When Sr2CaO3 (P-3m1, #164) is calculated with a hybrid's calculation of manganese's light (HSE06 ΔSCF on r²SCAN+U's structure, scaled to measurement), the luminescence energy of divalent manganese is 2.13 eV.
We ran DFT-r2SCAN on Ba2NdTaO6 (C2/m, #12) and found that its mass per unit volume is 7.28 g cm⁻³ and its decomposition energy (negative if stable) is -45 meV/atom.
We ran DFT-r2SCAN on Hf6Ge7Se7 (I4/mmm, #139) and found that its net magnetic moment μ is 0.00 Bohr magnetons per atom.
We ran r²SCAN+rVV10 on the (101) surface plane of Ni4GaGeSi2 (Pm, #6) (spin-restricted) and found that its surface energy per unit area is 2.08 J/m².
We ran DFT-HSE06 on W9O25 (P2/m, #10) and found that its net magnetic moment μ is 0.05 Bohr magnetons per atom.
We ran DFT-r2SCAN on the (104) surface plane of NiCu2Au5 (P4/mmm, #123) and found that its surface energy per unit area is 1.09 J/m².
We ran DFT-r2SCAN on PrMnNi4 (F-43m, #216) and found that its V/N is 14.3 A^3/atom.
We ran DFT-r2SCAN on the (111) surface plane of CaY2O4 (Fd-3m, #227) and found that its surface energy per unit area is 1.55 J/m².
When NaLi2Sr8Cu2Si4Cl5 (P2/m, #10) is calculated with DFT-HSE06, the computed Eg^dir is 0.32 eV.
We ran DFT-r2SCAN on SiTeO4 (P21/m) and found that its shear modulus μ is 29 GPa and its Young's modulus of elasticity is 70 GPa.
When SnV2Br6 (P-31c, #163) is calculated with r²SCAN+rVV10, the max. atomic moment is 2.50 Bohr magnetons, the saturation magnetisation μ_0M_s is 0.00 T and the energy change from FM to the most stable non-FM ordering is -110 meV per magnetic atom.
We ran HSEsol on TiSn3O5 (Pmc2_1, #26) and found that its computed bandgap energy is 2.04 eV.